{"compound": "PbSnO2", "space_group": "#99", "method": "optB88-vdW", "remark": "without LO-TO splitting", "highest-frequency Γ mode without LO–TO splitting [cm⁻¹]": 404}
{"compound": "Cs4Au6S5", "space_group": "#157", "system": "+1.5% uniaxial strain along [0001]", "method": "DFT (r2SCAN)", "V/N [Å³/atom]": 34, "experiment": "unstrained Cs4Au6S5 (P31m): volume = 32.04 Å³/atom (diffraction)"}
{"compound": "LuCoGa5", "space_group": "#123", "method": "SevenNet-l3i5 (machine-learned potential)", "V/N [Å³/atom]": 17}
{"compound": "GaBP2", "space_group": "#115", "system": "-1% biaxial strain in the (001) plane", "method": "B3LYP", "calculated E_gap [eV]": 1.5}
{"compound": "wurtzite MgTe", "system": "-3.6% biaxial strain in the (0001) plane", "method": "DFT-LDA", "E(ε) − E(0) [meV atom⁻¹]": 17.70, "average in-plane normal stress (+ tensile, − compressive) [GPa]": -2.455}
{"compound": "Fe2BSb", "space_group": "#4", "system": "+0.75% biaxial strain in the (001) plane", "method": "DFT (PBE)", "V/N [Å³/atom]": 14}
{"compound": "Fe6PtNi", "space_group": "#123", "system": "+1.5% uniaxial strain along [110], other dimensions held", "method": "EAM (force field)", "remark": "doubtful: it relaxed to a cell whose proportions differ from the given one's by over 8%", "E(ε) − E(0) [meV atom⁻¹]": 2.026, "uniaxial stress (tension positive) [GPa]": 3.716}
{"compound": "ordered In0.5Al0.5P0.5Sb0.5", "space_group": "#25", "system": "+1.2% uniaxial strain along [001]", "method": "PET-OMat-S (machine-learned potential)", "lowest optical phonon frequency at Γ (imaginary shown as negative) [cm⁻¹]": 65.25}
{"compound": "Cs2SnBr2I4", "space_group": "#44", "method": "DFT (PBE)", "V/N [Å³/atom]": 46}
{"compound": "TaTi3Si4", "space_group": "#47", "system": "-2.4% biaxial strain in the (100) plane", "method": "DFT (PBEsol)", "density of electronic states g(E) within roughly 0.2 eV on either side of the Fermi level [states/eV per atom]": 0.579}
{"compound": "Cd3PAs", "space_group": "#67", "method": "DFT-LDA", "density of electronic states g(E) within roughly 0.2 eV on either side of the Fermi level [states/eV per atom]": 0.251}
{"compound": "Y2Si2O7", "space_group": "P21/m", "method": "DFT (PBEsol)", "static relative permittivity": 10}
{"compound": "ScTaFe3Pt3", "space_group": "#115", "system": "+1% biaxial strain in the (001) plane", "method": "PET-OMat-S (machine-learned potential)", "E(ε) − E(0) [meV atom⁻¹]": 1.870, "average in-plane normal stress (+ tensile, − compressive) [GPa]": 1.922}
{"compound": "Y2In2AlN5", "space_group": "#166", "system": "+3% biaxial strain in the (0001) plane, other dimensions held", "method": "DFT (PBEsol)", "hole conductivity effective mass (directional harmonic mean) [mₑ]": 0.650, "E(ε) − E(0) [meV atom⁻¹]": 29.05, "average in-plane normal stress (+ tensile, − compressive) [GPa]": 11.87}
{"compound": "ZrTiO4", "space_group": "I-4m2", "method": "DFT (r2SCAN)", "lowest optical phonon frequency at Γ (imaginary shown as negative) [cm⁻¹]": -153.2, "average ε∞": 5.081, "n_avg (long-wavelength limit, mean over directions)": 2.254, "optical anisotropy Δn (ne − no)": -0.129, "experiment": "ZrTiO4 (Pbcn): refractive index = 2.2 (film, at 500 nm)"}
{"compound": "MoSTe", "space_group": "#164", "system": "+0.8% biaxial strain in the (0001) plane", "method": "PBE+D3(BJ)", "E(ε) − E(0) [meV atom⁻¹]": 1.540, "average in-plane normal stress (+ tensile, − compressive) [GPa]": 1.628}
{"compound": "h-MgO", "space_group": "P63/mmc", "system": "-0.8% biaxial strain in the (11-20) plane", "method": "GW (G₀W₀@PBE)", "calculated E_gap [eV]": 5.5, "experiment": "unstrained MgO (Fm-3m): band gap = 7.8 eV (direct)"}
{"compound": "1T-SnSe2", "method": "r2SCAN+D3(BJ)", "remark": "without LO-TO splitting", "highest-frequency Γ mode without LO–TO splitting [cm⁻¹]": 251}
{"compound": "NaLi2Bi3S6", "space_group": "C2/m", "system": "+3% biaxial strain in the (010) plane, other dimensions held", "method": "DFT (r2SCAN)", "calculated Eg^dir [eV]": 1.880}
{"compound": "GeS", "system": "atomically thin sheet, +1.2% biaxial strain in its plane", "method": "DFT (PBE)", "electron affinity (EA) [eV]": 3.3}
{"compound": "ZrSe2", "space_group": "#164", "system": "on the lattice of PtSe2", "method": "PBE+D3(BJ)", "density of electronic states g(E) within roughly 0.2 eV on either side of the Fermi level [states/eV per atom]": 0.195, "average vF [10⁵ m/s]": 4.170}
{"compound": "WCo2Si", "space_group": "#225", "method": "DFT (PBEsol)", "net magnetization [μB/atom]": 0.2}
{"compound": "ordered Ba0.5Ca0.5HfO3", "space_group": "#123", "method": "DFT (r2SCAN)", "remark": "doubtful: it includes the strain energy of another functional's geometry", "ΔEf [eV per atom]": -3.7}
{"compound": "TiVO4", "space_group": "#14", "method": "DFT-LDA", "shortest interatomic distance involving V [Å]": 1.878}